{"formula": "CaLaIr", "sg": "I4mm", "xc": "HSE06", "remark": "doubtful", "DOS near E_F (about ±0.2 eV) [states/eV per atom]": 0.590, "mean Fermi velocity ⟨v_F⟩ [10⁵ m/s]": 2.262}
{"formula": "TiCuGeSi", "sg": "P4/nmm", "xc": "GGA-PBEsol", "DOS near E_F (about ±0.2 eV) [states/eV per atom]": 0.500, "Voigt–Reuss–Hill shear modulus [GPa]": 89.01, "VRH-averaged elastic modulus E [GPa]": 219.3, "elastic stiffness coefficient c11 [GPa]": 233.6, "elastic stiffness coefficient c12 [GPa]": 102.0, "elastic stiffness coefficient c13 [GPa]": 86.99}
{"formula": "2H-TaS2", "case": "+1.5% strain applied along the [11-20] axis", "xc": "HSE06+D3(BJ)", "DOS near E_F (about ±0.2 eV) [states/eV per atom]": 0.603, "energy difference ΔE with respect to the unstrained lattice [meV per atom]": 2.336, "σ_uniaxial (tensile > 0) [GPa]": 2.849}
{"formula": "BaAsF", "sg": "Cmcm", "case": "under biaxial strain of +2% in the (001) plane", "xc": "r2SCAN+SOC", "remark": "doubtful", "DOS near E_F (about ±0.2 eV) [states/eV per atom]": 0.171}
{"formula": "CaSb2", "sg": "P21/m", "xc": "HSE06", "remark": "doubtful: this method may have relaxed the cell to another structure than the given one", "DOS near E_F (about ±0.2 eV) [states/eV per atom]": 0.074}
{"formula": "AlB2-type TiB2", "xc": "r2SCAN-L", "DOS near E_F (about ±0.2 eV) [states/eV per atom]": 0.140}
{"formula": "IrCoZnGa", "sg": "F-43m", "xc": "HSE03", "DOS near E_F (about ±0.2 eV) [states/eV per atom]": 0.253, "mean Fermi velocity ⟨v_F⟩ [10⁵ m/s]": 8.769}
{"formula": "Ti2Hf3CN4", "sg": "P-6m2", "xc": "MS-PBEl", "DOS near E_F (about ±0.2 eV) [states/eV per atom]": 0.729}
{"formula": "Mg3Rh4Al", "sg": "P4/mmm", "xc": "mBEEF", "DOS near E_F (about ±0.2 eV) [states/eV per atom]": 0.368}
{"formula": "Nb4ZnC2P", "sg": "P-6m2", "xc": "HSE06", "DOS near E_F (about ±0.2 eV) [states/eV per atom]": 0.240}
{"formula": "Au3ZnAl2", "sg": "P4/mmm", "case": "fixed Ni3ZnAl2 cell", "xc": "GAM", "DOS near E_F (about ±0.2 eV) [states/eV per atom]": 0.182}
{"formula": "ZrIrPdAl", "sg": "F-43m", "xc": "HSE06", "DOS near E_F (about ±0.2 eV) [states/eV per atom]": 0.425, "mean Fermi velocity ⟨v_F⟩ [10⁵ m/s]": 6.028}
{"formula": "NbCu", "sg": "P63/mmc", "xc": "GGA-PBEsol", "DOS near E_F (about ±0.2 eV) [states/eV per atom]": 0.609, "mean Fermi velocity ⟨v_F⟩ [10⁵ m/s]": 2.863, "direction-averaged ω_p [eV]": 2.886, "intraband plasma energy for polarisation parallel to the basal plane [eV]": 2.977, "Drude plasma frequency for light polarized along c [eV]": 2.696, "bulk resistivity × MFP, directional mean [10⁻¹⁶ Ω m²]": 23.10}
{"formula": "Hf2W3", "sg": "R-3m", "case": "fixed Ti2W3 cell", "xc": "r²SCAN", "DOS near E_F (about ±0.2 eV) [states/eV per atom]": 0.779}
{"formula": "ScTa2Ru3", "sg": "P4/mmm", "case": "on the lattice of LaTa2Ru3", "xc": "HSE06", "DOS near E_F (about ±0.2 eV) [states/eV per atom]": 0.531}
{"formula": "YZn2Ge", "sg": "P4/mmm", "case": "under biaxial strain of +2.4% in the (001) plane", "xc": "LDA", "DOS near E_F (about ±0.2 eV) [states/eV per atom]": 0.282, "mean Fermi velocity ⟨v_F⟩ [10⁵ m/s]": 8.916, "energy difference ΔE with respect to the unstrained lattice [meV per atom]": 13.95, "mean in-plane stress (negative in compression) [GPa]": 5.020}
{"formula": "HgSb2", "sg": "I4122", "xc": "HSE06", "DOS near E_F (about ±0.2 eV) [states/eV per atom]": 0.153}
{"formula": "Zr2NiSi2", "sg": "Immm", "xc": "HSE06", "DOS near E_F (about ±0.2 eV) [states/eV per atom]": 0.468}
{"formula": "Cu2HgPbS4", "sg": "I-42m", "case": "under biaxial strain of +1% in the (001) plane", "xc": "HSE06", "DOS near E_F (about ±0.2 eV) [states/eV per atom]": 0.020, "energy difference ΔE with respect to the unstrained lattice [meV per atom]": 0.845, "mean in-plane stress (negative in compression) [GPa]": 0.637}
{"formula": "Hf3TiN4", "sg": "Pmm2", "xc": "HSE03+SOC", "DOS near E_F (about ±0.2 eV) [states/eV per atom]": 0.218}
{"formula": "Nb4AlSiC2", "sg": "P-6m2", "xc": "vdW-DF3-opt1", "DOS near E_F (about ±0.2 eV) [states/eV per atom]": 0.348}
{"formula": "Cu4S3O", "sg": "I-42m", "case": "at 2.5 GPa", "xc": "PBEsol+D3", "DOS near E_F (about ±0.2 eV) [states/eV per atom]": 0.415}
{"formula": "NbPt3", "sg": "I4/mmm", "xc": "WC", "DOS near E_F (about ±0.2 eV) [states/eV per atom]": 0.522, "mean Fermi velocity ⟨v_F⟩ [10⁵ m/s]": 4.613}
{"formula": "VMoPt4", "sg": "Pmmm", "case": "on the lattice of NbMoPt4", "xc": "r²SCAN", "DOS near E_F (about ±0.2 eV) [states/eV per atom]": 0.656}
{"formula": "In4AlN2As3", "sg": "R3m", "xc": "WC", "DOS near E_F (about ±0.2 eV) [states/eV per atom]": 0.118}
{"formula": "HfZrS2Te2", "sg": "P-3m1", "case": "under biaxial strain of +1.5% in the (0001) plane", "xc": "LDA", "DOS near E_F (about ±0.2 eV) [states/eV per atom]": 0.319, "mean in-plane stress (negative in compression) [GPa]": 1.575}
{"formula": "Zr2Ga", "sg": "I4/mcm", "xc": "r2SCAN+SOC", "DOS near E_F (about ±0.2 eV) [states/eV per atom]": 0.921}
{"formula": "Co4Ga3Ge", "sg": "P4/mmm", "xc": "AM05", "DOS near E_F (about ±0.2 eV) [states/eV per atom]": 0.600, "electron spin polarization in an energy window around E_F [%]": 29.45, "largest on-site spin moment [Bohr magnetons]": 0.541}
{"formula": "Mn2GaC", "sg": "P63/mmc", "case": "on the lattice of Mo2GaC", "xc": "MS1", "DOS near E_F (about ±0.2 eV) [states/eV per atom]": 0.433, "electron spin polarization in an energy window around E_F [%]": -3.41, "largest on-site spin moment [Bohr magnetons]": 2.943, "experiment": "Mn2GaC (P63/mmc): ordered moment 1.51 μB (film, 150 nm, for Mn, 300 K, neutron diffraction)"}
{"formula": "TaMoGe2Si2", "sg": "Amm2", "xc": "AM05", "DOS near E_F (about ±0.2 eV) [states/eV per atom]": 0.281}
{"formula": "BaYAu2", "sg": "P4/mmm", "xc": "GGA-PBEsol", "remark": "doubtful", "DOS near E_F (about ±0.2 eV) [states/eV per atom]": 0.761}
{"formula": "Sr2AlO4", "sg": "I4/mmm", "xc": "WC", "remark": "doubtful: the average over energy may be far from the value at the Fermi level itself, and can even change the other way", "DOS near E_F (about ±0.2 eV) [states/eV per atom]": 1.045}